crystal & space group & system & method & remark & result & expt. \\
\hline
zinc-blende CdSe & - & uniaxially strained by -3% along [110] & DFT (LDA) & - & mean atomic volume 27.3 A^3/atom & unstrained CdSe (P63mc): volume 28.05 Å³/atom (diffraction) \\
GaAl4P4As & R3m & - & DFT (r2SCAN) & without LO-TO splitting & ω$_{max}$(Γ) 465 1/cm & - \\
Ir$_{6}$PbGe$_{5}$ & R32 & - & DFT-PBEsol & - & polycrystalline longitudinal sound velocity 4.328 km/s; v$_{t}$ (polycrystal) 2.115 km/s; Debye characteristic temperature from elastic data 279.7 K & - \\
ordered HgGe$_{0.5}$Si$_{0.5}$As$_{2}$ & I$\bar{4}$ & uniaxially strained by +1% along [001] & PBEsol+D3 & - & mean atomic volume 24.0 A^3/atom & - \\